| Compound | Space group | expt. | Functional | Volume [Å³ per atom] |
|---|---|---|---|---|
| hexagonal Zr2PON | #186 | - | r2SCAN+rVV10 | 14.4 |
| orthorhombic VCoAs | #62 | - | r²SCAN | 12.9 |
| triclinic YSiB2O5N | #2 | - | r²SCAN | 8.4 |
| TaV2C2 | R-3m | - | r²SCAN | 11.1 |
| tetragonal Zr2PtSb4 | #139 | - | r2SCAN+rVV10 | 21.6 |
| tetragonal Sm2Au10Al13 | #119 | - | r²SCAN | 19.0 |
| orthorhombic NiCuSi2 | #35 | - | r²SCAN | 12.5 |
| tetragonal Mn4Pd2Cu2N | #139 | - | r²SCAN | 12.9 |
| triclinic Ti3MoN5 | #2 | - | r²SCAN | 9.8 |
| orthorhombic CuNbO2(CO3) | #56 | - | r2SCAN+rVV10 | 11.5 |
| triclinic CoWO3(SeO4) | #2 | - | r2SCAN+U+rVV10 | 14.2 |
| tetragonal ZrOTe | #129 | - | r2SCAN+rVV10 | 19.9 |
| rhombohedral BiCuInSe4 | #166 | - | r2SCAN+rVV10 | 24.9 |
| tetragonal TmFePt6 | #123 | - | r²SCAN | 15.7 |
| cubic Co20Ni3B6 | #225 | - | r²SCAN | 9.6 |
| monoclinic MoSbO5 | #9 | - | r2SCAN+rVV10 | 12.4 |
| triclinic Sr2GaRu2VO10 | #1 | - | r²SCAN | 13.0 |
| tetragonal TcCo2Zn | #139 | - | PBEsol | 11.6 |
| orthorhombic TbMnO3 | - | volume = 11.43 Å³/atom (diffraction) | r²SCAN | 11.3 |
| monoclinic Ge2NbO6 | #14 | - | r²SCAN | 10.1 |
| TlBa2Hf2TaO9 | P-3m1 | - | r²SCAN | 14.2 |
| monoclinic SnNbO3F | #14 | - | HSE06 | 14.3 |
| LaSc(BH4)6 | R32 | - | r2SCANh | 10.5 |
| triclinic Te2S5 | #2 | - | r2SCAN+rVV10 | 28.6 |
| Ba2AuBi | Fm-3m | - | r2SCAN+rVV10 | 35.5 |
| AgBiRuO4 | P1 | - | r2SCAN+rVV10 | 13.1 |
| AlTiTaN4 | Imma | - | r²SCAN | 10.9 |
| trigonal Cu3FeSc3RhO9 | #156 | - | r2SCAN+U | 12.2 |
| tetragonal Fr2RaSrBi2 | #115 | - | r2SCAN+rVV10 | 53.9 |
| trigonal InTiN2 | #143 | - | r²SCAN | 12.5 |
| orthorhombic CoGaNbS4 | #58 | - | r2SCAN+rVV10 | 19.2 |
| monoclinic Li3MnAl3O7 | #8 | - | r2SCAN+U | 8.4 |